Simulation summary

According to r2SCAN, Li₄SnSe₄ (Pnma) has an electronic permittivity of 4.85.
According to r2SCAN, CsCl-type TiCo has a bulk modulus of 161 GPa. Experimentally, it has a bulk modulus of 154 GPa.
At the r2SCAN level, the (021) surface of Ca2LaRh (Pnma) shows a surface energy of 0.65 J/m².
At the r2SCAN level, CaSe₂ (P4/nmm) shows a net moment of 0.00 μB per atom.
At the HSE06 level, YbS2 (Fddd) shows a computed band gap of 0.00 eV.
According to rev-vdW-DF2, tetragonal BiOBr (P4/nmm) has a volume of 21.3 Å³ per atom. Experimentally, it has a volume of 20.64 Å³/atom (diffraction).
At the Boltzmann equation in r2SCAN level, Al₂SeO₆ (Pnnm) shows a share of the lattice thermal conductivity that is tunnelling between modes at 300 K by the Boltzmann equation in r2SCAN of 1.48 %, a ratio of the best direction's lattice thermal conductivity to the worst's at 300 K by the Boltzmann equation in r2SCAN of 1.33, a lattice thermal conductivity in its worst direction at 300 K by the Boltzmann equation in r2SCAN of 22.66 W/(m K), a mean width of the phonons, as a share of their frequency, at 300 K by the Boltzmann equation in r2SCAN of 0.75 % and a mean lattice thermal conductivity in r2SCAN at 300 K of 27.08 W/(m K).
At the r2SCAN+U level, FeTiSbO₆ (P4₂nm) shows a density of 5.44 g/cm³ and an energy above competing phases of 6 meV/atom.
At the PBEsol level, Nb₅Ga₃ (I4/mcm) shows a computed band gap of 0.00 eV. In the lab, it shows a band gap of 0 eV (tetragonal, a metal, no gap).
According to r2SCAN+U, CaMg₁₄VO₁₆ (P4/mmm) has an energy of formation of -2.96 eV per atom.
At the r2SCAN+rVV10 level, InGaSe₃ (P6₁) shows a volume of 26.5 Å³ per atom.
According to r2SCAN+rVV10, Y₄S₅ (I4/m) has a net moment of 0.00 μB per atom.
At the r2SCAN level, the (132) surface of GaAl2P3 (Imm2) shows a surface energy of 1.00 J/m².
At the r2SCAN+rVV10 level, ErGeH (Cmcm) (remark: 4f moments left out) shows a net moment of 0.00 μB per atom.
At the linear response in r2SCAN level, YZrNi2P2 (P63/mmc) shows an electron-phonon coupling λ of 0.31.
According to r2SCAN, SmOCl (P4/nmm) has a volume of 17.9 Å³ per atom. In the lab, it shows a volume of 17.76 Å³/atom (diffraction).
According to r2SCAN+rVV10, the (0001) surface of Rb3Se2S (P-62m) (remark: may be polar) has a surface energy of 0.36 J/m².
At the r2SCAN+rVV10 level, PrGaTe₂ (Cmcm) (temperature: 300) (remark: without scattering by electrons; metallic, and in good metals electrons carry most of the heat; the lattice part leaves out scattering by electrons, so may be too high) shows a lattice thermal conductivity in its best direction at 300 K by the Boltzmann equation in r2SCAN of 6.13 W/(m K), a mean lattice thermal conductivity with one isotope of each element at 300 K by the Boltzmann equation in r2SCAN of 4.33 W/(m K), a lattice thermal conductivity along a at 300 K by the Boltzmann equation in r2SCAN of 4.43 W/(m K), a lattice thermal conductivity along b at 300 K by the Boltzmann equation in r2SCAN of 2.24 W/(m K) and a lattice thermal conductivity along c at 300 K by the Boltzmann equation in r2SCAN of 6.13 W/(m K).
According to r2SCAN, the (0 1 0) facet of Ti₆VIr₅ (Cmmm) has a surface energy of 2.16 J/m².
At the HSE06 level, Ba₂PrInSe₅ (Cmc2₁) (remark: without spin-orbit coupling) shows an assured complexity factor of the holes in HSE06 of 1.4, an assured density-of-states mass of the holes in HSE06 of 1.11 mₑ, a complexity factor of the electrons in HSE06 of 1, an electron mass in HSE06, in the lightest direction of 0.17 mₑ, an electron mass in HSE06, in the heaviest direction of 0.49 mₑ and a least vertical distance from the electrons' band to the next, near its edge, in HSE06 of 0.50 eV.
According to r2SCAN+rVV10, half-Heusler ScNiBi has a net moment of 0.00 μB per atom.
According to Boltzmann equation in r2SCAN+rVV10, Ba₃GeO (Pnma) has a share of the lattice thermal conductivity that is tunnelling between modes at 300 K by the Boltzmann equation in r2SCAN of 19.82 %, a ratio of the best direction's lattice thermal conductivity to the worst's at 300 K by the Boltzmann equation in r2SCAN of 1.09, a lattice thermal conductivity in its worst direction at 300 K by the Boltzmann equation in r2SCAN of 1.15 W/(m K), a mean width of the phonons, as a share of their frequency, at 300 K by the Boltzmann equation in r2SCAN of 5.28 %, a mean lattice thermal conductivity at 300 K by the Boltzmann equation in r2SCAN of 1.20 W/(m K) and a mean lattice thermal conductivity in r2SCAN with dispersion forces at 300 K in grains of 20 nm of 0.796 W/(m K). Experiment gives it a thermal conductivity of 0.77 W/(m K) (polycrystal, 80.4% dense, 300 K, less the electrons' part, laser flash).
At the r2SCAN level, PbBiO₂I (Cmcm) shows a bulk modulus of 45 GPa. In experiments on PbBiO2I (tetragonal Sillen X, I4/mmm), the bulk modulus is 43 GPa (powder, 300 K, high-pressure synchrotron XRD).
According to r2SCAN's bands fitted to HSE06's (with spin-orbit coupling), LiGe3SbTe5 (R3m) (temperature: 600, bands: hse06, carriers: holes, doping: 19) has a band gap of the bands used, in HSE06 with spin-orbit coupling of 0.42 eV.